When an orthorhombic tungsten diphosphide(010) slab (22.4 Å thick) is calculated with DFT (LDA), the D(E) averaged from about 0.2 eV below to about 0.2 eV above E_F is 0.297 states/eV per atom.

When Li3Ag in #225 is calculated with DFT-PBEsol, the ρ_calc is 3.259 g/cc, the mean nearest-neighbour (NN) spacing is 2.772 Å, the a-axis length is 6.401 Å, the mean interatomic distance between lithium and its 8 nearest neighbouring atoms is 2.772 Å and the mean interatomic distance between silver and its 8 nearest neighbouring atoms is 2.772 Å. Measurements on it find a = 6.515 Å (X-ray powder diffraction).

When a neutral germanium vacancy in zinc germanium dinitride (ZnGeN2) in #166 (28-atom cell, chemical potentials of the pure elements) is calculated with DFT (LDA) (remark: doubtful: it includes the strain energy of another functional's geometry), the formation energy is 4.96 eV.

When a vanadium atom occupying a titanium lattice site in C54-titanium disilicide (25% V-doped) is calculated with DFT-r2SCAN, the a-axis length is 4.730 Å, the lattice parameter b is 8.145 Å, the unit cell dimension c is 8.463 Å, the mean dopant-site bond length (CN = 10) is 2.623 Å and the volumetric strain based on volume per atom is -2.925 %.

When an InAlO3(11-20) slab in #161 (10.3 Å thick) is calculated with DFT-PBEsol, the ionization potential is 6.67 eV.

When neutral interstitial boron in B4NP3 in #25 (supercell size: 32 atoms) is calculated with DFT-PBE (remark: doubtful), the net spin magnetic moment per cell is 0.982 Bohr magnetons.

When the (001) surface of HfP in Fm-3m (15.7 Å film) is calculated with WC, the computed band-gap energy is 0.00 eV.

We ran PW91 on the (001) surface of rock-salt InAs in Fm-3m (16.9 Å film) (remark: doubtful) and found that its specific surface energy is 0.38 J m-2. In experiments on InAs (F-43m), the surface energy is 0.43 J/m² (single crystal, (110) face, indentation).

When AlGa3N2As2 in #42 is calculated with DFT-PBEsol, the mean interatomic distance between aluminum and its 2 nearest neighbouring atoms is 1.955 Å.

We ran r²SCAN+D3(BJ) on a sheet of HfZr2TiSe8 in P2/m (2 layers) and found that its CBM depth below vacuum is 5.38 eV.

We ran DFT (LDA) on the (111) surface of NiSi2 in Fm-3m (15.7 Å film) and found that its vacuum work function is 4.79 eV. Measurements on NiSi2 (Fm-3m) find a work function of 5.03 eV.

When a RuCoNi(11-20) slab in #156 (6.4 Å thick) is calculated with MACE-MPA-0 (machine-learned potential), the specific surface energy is 2.43 J m-2.

We ran DFT (LDA) on CaCdSn2O6 in #146 (remark: doubtful: it includes the strain energy of another functional's geometry) and found that its ΔH_mix relative to CaSnO3 (R-3) and CdSnO3 (R-3) is -5.612 meV/atom.

We ran DFT-PBE on the neutral carbon interstitial in trigonal tellurium in #154 (27-atom cell, chemical potentials of the pure elements) (remark: doubtful: it includes the strain energy of another functional's geometry) and found that its formation energy is 3.78 eV.

We ran DFT-HSE06 on a GaAlPSb(11-20) slab in #156 (8.2 Å thick) and found that its CBM depth below vacuum is 3.59 eV.

We ran DFT-HSE06 on a 2D sheet of Ge4H (F-terminated in place of the outermost H) and found that its ionization potential is 7.41 eV.

We ran MACE-MPA-0 (machine-learned potential) on YNbO4 in P21 (remark: without LO-TO splitting) and found that its maximum zone-center phonon frequency (no LO-TO splitting) is 721 cm⁻¹. Experiment gives YNbO4 (M fergusonite (monoclinic), C2/c) a highest zone-centre phonon of 815 cm⁻¹ (powder, Raman-active modes only, Raman spectroscopy).

We ran PBE+D3 on Cu2SiO4 in #141 and found that its computed band-gap energy is 0.00 eV.

We ran SevenNet-l3i5 (machine-learned potential) on a zirconium atom occupying a hafnium lattice site in hafnium(IV) oxide (HfO2) in #137 (1/8 substitution) and found that its substitution energy is 0.60 eV.

We ran DFT-r2SCAN on a sulfur atom occupying a phosphorus lattice site in boron subphosphide (B6P) in #166 (1/4 substitution) and found that its a-axis length is 5.964 Å, its unit cell dimension c is 11.99 Å, its mean dopant-site bond length (CN = 3) is 1.882 Å and its volumetric strain based on volume per atom is 0.879 %.

When a monoclinic gallium sesquioxide(100) slab (11.9 Å thick) is calculated with revPBE (remark: doubtful: it includes the strain energy of another functional's geometry), the specific surface energy is 0.37 J m-2.

We ran DFT-HSE06 on the (100) surface of ZrTiO4 in Pmn21 (5.8 Å film) and found that its computed direct gap E_g,dir is 5.798 eV. In the lab, bulk ZrTiO4 (alloy, Pbcn) shows a band gap of 3.65 eV (diffuse reflectance at room temperature).

When GaNbO4 in I-4m2 is calculated with DFT-PBEsol, the volume per atom is 12.2 Å³ per atom. Experiment gives GaNbO4 (C2) a volume of 12.59 Å³/atom (diffraction).

We ran DFT-r2SCAN on a tetragonal barium dioxide(001) slab in #139 (13.5 Å thick) and found that its computed direct gap E_g,dir is 2.838 eV.